compound; space group; case; method; result; observed
SnHgSeTe; Pm; -; rVV10; "cell parameter a 4.330 Å; lattice parameter b 4.329 Å; cell length c 12.54 Å; mass density 7.432 g/cc; avg. NN distance rNN 2.950 Å; lattice parameter β (conventional cell) 90.15 °"; -
CaCeCuO4; Aem2; -0.5% biaxial strain in the (001) plane; DFT (LDA); "cell parameter a 5.436 Å; lattice parameter b 5.064 Å; cell length c 12.06 Å; mass density 6.154 g/cc; avg. NN distance rNN 2.030 Å; d_min(Ca–first shell) 2.208 Å"; -
wurtzite AlN; P63mc; +2.4% uniaxial strain along [0001]; DFT-PBEsol; "cell parameter a 3.100 Å; cell length c 5.103 Å; mass density 3.206 g/cc; avg. NN distance rNN 1.896 Å; d_min(Al–first shell) 1.896 Å; distance from Al to its farthest first-shell neighbor 1.924 Å"; "unstrained AlN (2H, P63mc): a = 3.11, c = 4.98 Å; unstrained AlN (hexagonal, P63mc): density = 3.2 g/cm³"
cubic ordered Cd0.5Zn0.5In2O4; F-43m, No. 216; -; DFT-r2SCAN; "cell parameter a 9.092 Å; mass density 6.762 g/cc; avg. NN distance rNN 2.131 Å; d_min(Cd–first shell) 2.173 Å; distance from Cd to its farthest first-shell neighbor 2.173 Å"; -
wurtzite copper(I) iodide; P63mc, No. 186; -; DFT-PBEsol; "cell parameter a 4.191 Å; cell length c 6.903 Å; mass density 6.024 g/cc; avg. NN distance rNN 2.571 Å"; "a = 4.31 Å (hP4); CuI (marshite, F-43m): density = 5.63 g/cm³"
AuInCl4; C2/m; at 1 GPa; PBE+D3(BJ); "cell parameter a 11.38 Å; lattice parameter b 3.780 Å; cell length c 6.898 Å; mass density 5.170 g/cc; avg. NN distance rNN 2.557 Å; d_min(Au–first shell) 2.677 Å"; -
Sr8V4O17; Imm2; -; PBE+U; "cell parameter a 7.949 Å; lattice parameter b 19.96 Å; cell length c 5.807 Å"; -
monoclinic tungsten trioxide; P21/c, No. 14; -; DFT-PBE; "cell parameter a 7.740 Å; lattice parameter b 7.552 Å; cell length c 7.858 Å; mass density 6.705 g/cc; avg. NN distance rNN 1.820 Å; lattice parameter β (conventional cell) 90.01 °"; a = 7.297, b = 7.528, c = 7.68 Å (monoclinic, powder, P21/n setting, XRD Rietveld refinement, on the paper's own axes), density = 7.3 g/cm³
GaAl2N3; Cm; -; DFT-PBEsol; "cell parameter a 11.48 Å; lattice parameter b 3.136 Å; cell length c 7.419 Å; mass density 4.261 g/cc; avg. NN distance rNN 1.899 Å; lattice parameter β (conventional cell) 104.8 °"; -
LuNbSe4; P-6m2; +0.5% biaxial strain in the (0001) plane; PBE+D3(BJ); "cell parameter a 3.545 Å; cell length c 12.93 Å; mass density 6.888 g/cc; avg. NN distance rNN 2.698 Å; d_min(Nb–first shell) 2.625 Å; distance from Nb to its farthest first-shell neighbor 2.625 Å"; -
rhombohedral GaSc3O6; R3, No. 146; -; DFT (LDA); "cell parameter a 5.191 Å; cell length c 13.82 Å; mass density 4.643 g/cc; avg. NN distance rNN 1.989 Å; d_min(O–first shell) 1.941 Å; distance from O to its farthest first-shell neighbor 2.166 Å"; -
InBAsSb; R3m; at 2 GPa; DFT-PBEsol; "cell parameter a 3.289 Å; cell length c 25.82 Å; mass density 6.639 g/cc; avg. NN distance rNN 2.275 Å; d_min(As–first shell) 2.010 Å; distance from As to its farthest first-shell neighbor 2.010 Å"; -
CuSnO2; P4mm; -; rVV10; "cell parameter a 3.865 Å; mass density 5.506 g/cc; avg. NN distance rNN 2.046 Å"; -
tetragonal NbZrSr2O6; P4/mmm, No. 123; 8 GPa; DFT-PBE; "cell parameter a 4.054 Å; cell length c 8.127 Å; mass density 5.660 g/cc; avg. NN distance rNN 2.184 Å; d_min(Sr–first shell) 2.863 Å; distance from Sr to its farthest first-shell neighbor 2.877 Å"; -
orthorhombic PtIrW2; Pmm2, No. 25; +3% axial strain in the [010] direction; DFT-r2SCAN; "cell parameter a 2.744 Å; lattice parameter b 4.605 Å; cell length c 4.857 Å; mass density 20.42 g/cc; avg. NN distance rNN 2.744 Å; d_min(Ir–first shell) 2.744 Å"; -
monoclinic CdPbS2O6; Pm, No. 6; +1% axial strain in the [001] direction; DFT-PBEsol; "cell parameter a 4.359 Å; lattice parameter b 5.229 Å; cell length c 6.272 Å; mass density 5.893 g/cc; avg. NN distance rNN 1.733 Å; d_min(Cd–first shell) 2.381 Å"; -
monoclinic Ge4OS3; Pm, No. 6; -1.6% axial strain in the [010] direction; rev-vdW-DF2; "cell parameter a 4.487 Å; lattice parameter b 3.457 Å; cell length c 10.22 Å; mass density 4.225 g/cc; avg. NN distance rNN 2.258 Å; d_min(Ge–first shell) 1.971 Å"; -
rhombohedral ordered Ga0.75Al0.25Sb; R3m, No. 160; -; DFT-PBEsol; "cell parameter a 4.330 Å; cell length c 42.42 Å; mass density 5.231 g/cc; avg. NN distance rNN 2.648 Å"; -
tetragonal Al4Ba; I4/mmm, No. 139; -; DFT-PBEsol; "cell parameter a 4.521 Å; cell length c 11.22 Å; mass density 3.551 g/cc; avg. NN distance rNN 2.835 Å"; a = 4.566 Å (Al4Ba type), density = 3.54 g/cm³ (X-ray density)
L10 CuNi; P4/mmm, No. 123; (001) in-plane biaxial strain of -0.8%; DFT-PBEsol; "cell parameter a 2.447 Å; cell length c 3.586 Å; mass density 9.452 g/cc; avg. NN distance rNN 2.447 Å; d_min(Ni–first shell) 2.447 Å; distance from Ni to its farthest first-shell neighbor 2.492 Å"; -
hexagonal OsTiP; P-62m, No. 189; -; DFT-PBEsol; "cell parameter a 6.217 Å; cell length c 3.680 Å; mass density 10.88 g/cc; avg. NN distance rNN 2.445 Å"; a = 6.285, c = 3.625 Å (powder X-ray diffraction)
tetragonal NiCoGeSi; P4mm, No. 99; -; DFT (LDA); "cell parameter a 3.130 Å; cell length c 4.731 Å; mass density 7.824 g/cc; avg. NN distance rNN 2.330 Å"; -
CuPt-ordered In0.5Ga0.5Sb; -; (0001) in-plane biaxial strain of +2.4%; DFT-PBE; "cell parameter a 4.655 Å; cell length c 22.03 Å; mass density 5.158 g/cc; avg. NN distance rNN 2.765 Å; d_min(Sb–first shell) 2.698 Å; distance from Sb to its farthest first-shell neighbor 2.872 Å"; -
cubic ordered CuZnAs0.25P0.75; P-43m, No. 215; -; DFT-PBE; "cell parameter a 5.743 Å; mass density 5.993 g/cc; avg. NN distance rNN 2.462 Å"; -